DFT results

According to r²SCAN+U, iron(III) fluoride [P42/mnm] has a theoretical least direct gap of 4.02 eV.

In experiments on VSb2O5 (C2/c), the volume is 14.76 Å³/atom (diffraction). According to r²SCAN+U+rVV10, stibivanite (VSb2O5) [C2/c] has a volume of 14.4 Å³ per atom.

According to DFT (r2SCAN), Be4 Mo1 Nb1 [P-3m1] has an energy of formation of -0.28 eV per atom.

According to DFT (r2SCAN), B4 V1 W1 [P63mc] has a bulk modulus of 306 GPa.

According to r²SCAN+U, K1 Mn1 O4 V1 [R3c] has an energy of formation of -2.32 eV per atom.

According to r²SCAN+U, CoPt2IrO6 [Imma] has a largest atomic moment of 2.63 μB, a magnetisation of 0.25 T, a size of the spin polarisation at Fermi level of 70 % and a lead of parallel spins over the best other order of 53.3 meV per magnetic atom.

At the hybrid DFT (HSE06) level, Ag2 S1 Te1 Tl2 [P21/m] shows a theoretical band gap of 1.05 eV.

According to r²SCAN+rVV10, Mn2 S3 Zn1 [Cm] has an energy of formation of -0.99 eV per atom.

According to DFT-PBE, potassium hexahydridosilicate [Fm-3m] has an energy of formation of -0.17 eV per atom.

At the r²SCAN+rVV10 level, CsRb2Au3Te3 [R-3c] shows an energy of formation of -0.73 eV per atom.

According to RPBE against the same structure, Bi1 Li1 Se2 [P-3m1] (compare: structure) has an energy in RPBE above the lower structure in its try's report of 18 meV per atom.

At the DFT-PBE level, Sn1 Sr1 Te2 [P212121] shows an energy of formation of -1.00 eV per atom.

According to r²SCAN+rVV10, F4 Ga1 In1 [P4/mbm] has an energy of formation of -2.56 eV per atom.

At the hybrid DFT (HSE06) level, Li1 Rb2 S4 V1 [Fddd] shows a theoretical band gap of 2.58 eV.

Experimentally, BiTe (tsumoite, P-3m1) has a density of 8.23 g/cm³. At the r²SCAN+rVV10 level, bismuth monotelluride [Fm-3m] shows a density of 8.38 g/cm³, an energy above competing phases of 162 meV/atom and a states at Fermi level of 0.73 per eV per atom.

At the DFT (r2SCAN) level, Sc3Fe4AlGe [I212121] shows an energy of formation of -0.35 eV per atom.

At the HSE06+D3 level, lithium tetrabromogallate [P21/c] shows a net moment of 0.00 μB per atom.

At the r²SCAN+U level, Cl8 Cr1 Cs4 In1 [Cmmm] shows an energy of formation of -1.87 eV per atom.

At the DFT (r2SCAN) level, Li4 Mg1 P2 [Pmm2] shows an energy of formation of -0.80 eV per atom.

At the hybrid DFT (HSE06) level, C2 Li2 Mg1 O6 [R-3] shows a theoretical least direct gap of 7.38 eV, a density of 2.55 g/cm³ and an energy above competing phases of 24 meV/atom.

According to DFT (r2SCAN), Be1 Co3 Ga2 [P4/mmm] has a net moment of 0.00 μB per atom.

At the r²SCAN+rVV10 level, Cl6 Cs2 Po1 [P-3m1] shows a net moment of 0.00 μB per atom.

According to DFT (r2SCAN), C2 Tc2 U1 [P-3m1] has a density of 12.11 g/cm³, an energy above competing phases of 116 meV/atom, a cohesive energy of 6.76 eV/atom and a states at Fermi level of 0.85 per eV per atom.

At the r²SCAN+rVV10 level, Al1 Fe2 Mn4 Si1 [P-4m2] shows a density of 6.61 g/cm³, a cohesive energy of 4.24 eV/atom and a states at Fermi level of 0.269 per eV per atom.